## nitratine (nitrate of soda) (space group #167)
HSE06@PBE results
theoretical band gap: 5.11 eV

## ordered W0.25Mo0.75S1.75Te0.25 (space group #156), (0001)-plane biaxial strain: -1%
HSE06@PBE results
theoretical band gap: 0.88 eV

## VTi2ZrN4 (space group P2/m), +2% biaxial strain in the (010) plane
DFT (PBE) results
theoretical band gap: 0.00 eV

## NbO8Si2Y (space group #119)
RPBE results
theoretical band gap: 2.80 eV

## ordered GeTe0.5Se0.5 (space group #26), (001)-plane biaxial strain: +1.2%
rVV10 results
theoretical band gap: 0.63 eV

## ordered Si0.5Ge0.5 (space group #9), (010)-plane biaxial strain: -3%
optB88-vdW results
remark: doubtful: so small a gap may close between the k-points
theoretical band gap: 0.05 eV
experiment: Si0.5Ge0.5 (alloy, amorphous): optical gap 1.43 eV (film, hydrogenated a-Si,Ge:H, about 50 at.% Ge, magnetron sputtered, Tauc plot)

## lead monoselenide (PbSe) (space group #63), using the PbS cell parameters
GW (G₀W₀@PBE) results
remark: doubtful
theoretical band gap: 0.68 eV
experiment: unstrained PbSe (phase not stated): band gap 0.27 eV (bulk)

## Cr3MnSe4 (space group #10), +3.6% uniaxial deformation along [100]
hybrid DFT (HSE06) results
theoretical band gap: 0.00 eV

## rock-salt thallium monobromide, using the TlI cell parameters
PBEsol0 results
theoretical band gap: 3.73 eV
experiment: unstrained TlBr (CsCl type, Pm-3m): band gap 2.68 eV (indirect)

## HfO5W (space group #107)
HSE03 results
theoretical band gap: 2.68 eV

## B1 zinc monoxide
hybrid DFT (HSE06) results
theoretical band gap: 2.52 eV
experiment: ZnO (P63mc): band gap 3.37 eV (300 K)

## ordered Hf0.5Zr0.5NbO4 (space group #115), (001)-plane biaxial strain: -3%
DFT (r2SCAN) results
theoretical band gap: 0.00 eV

## rutile-type zirconium(IV) oxide, (001) in-plane biaxial strain of +1%, no out-of-plane cell relaxation
HSE06@PBE results
theoretical band gap: 5.55 eV
experiment: unstrained ZrO2 (P21/c): band gap 5.5 eV

## S8TaW3 (space group #8), (100) in-plane biaxial strain of +2%, no out-of-plane cell relaxation
PBE+D3(BJ) results
theoretical band gap: 0.00 eV

## ordered Hf0.75Ti0.25O2 (space group #21)
DFT (r2SCAN) results
theoretical band gap: 3.50 eV

## RbNaH2O2 (space group Pm), +1% biaxial strain in the (001) plane
GW (G₀W₀@PBE) results
theoretical band gap: 5.24 eV

## Al2GaSb3 (space group #44), -2% uniaxial deformation along [010]
HSE06@PBE results
theoretical band gap: 1.11 eV

## PbZnSiS4 (space group R3m), at 6 GPa
PBE+D3(BJ) results
theoretical band gap: 0.00 eV

## CaMnSb2 (space group #139), using the BaMnSb2 cell parameters
DFT (PBE) results
theoretical band gap: 0.00 eV

## wurtzite gallium mononitride (space group #186), (0001) in-plane biaxial strain of +4.5%, no out-of-plane cell relaxation
DFT (PBEsol) results
theoretical band gap: 1.25 eV
experiment: unstrained GaN (hexagonal, P63mc): band gap 3.45 eV

## Ga3AlO6 (space group Cm), -1.5% biaxial strain in the (010) plane
DFT (PBEsol) results
theoretical band gap: 2.79 eV
experiment: Al0.5Ga1.5O3 (alloy, monoclinic beta, C2/m): band gap 5.15 eV (film, XPS energy loss onset)

## BBe2F2KO3 (space group #155)
DFT (PBE) results
theoretical band gap: 6.28 eV
experiment: optical gap 8.45 eV (UV absorption edge)

## GaAlPSb (space group P3m1)
HSE06@PBE results
theoretical band gap: 0.76 eV

## AlC2Nb (space group #156), using the NbSiC2 cell parameters
LDA (VWN) results
theoretical band gap: 0.31 eV

## Si8TaTi3 (space group #21)
optB86b-vdW results
theoretical band gap: 0.00 eV

## ordered SrZr0.5Ti0.5O3 (space group #87)
DFT (PBEsol) results
theoretical band gap: 2.67 eV

## Sr3HfMn2O9 (space group P4mm)
DFT (r2SCAN) results
theoretical band gap: 0.00 eV

## Ag6InSi (space group #123)
DFT (r2SCAN) results
theoretical band gap: 0.00 eV

## hexagonal barium metatitanate (space group #194), +2% uniaxial deformation along [0001]
DFT (PBE) results
theoretical band gap: 1.89 eV
experiment: unstrained BaTiO3 (tetragonal perovskite): band gap 3.2 eV (approximate value)

## NaAuF4 (space group I4/mcm), -1% biaxial strain in the (110) plane
DFT (PBEsol) results
theoretical band gap: 1.73 eV

## AlAsIn2Sb2 (space group #156)
PBE0 results
remark: doubtful: the run may have ended in a false, metastable or unconverged electronic or spin state
theoretical band gap: 0.46 eV

## Co3Cu3Pt2 (space group #99), (001)-plane biaxial strain: -3%
DFT (PBEsol) results
theoretical band gap: 0.00 eV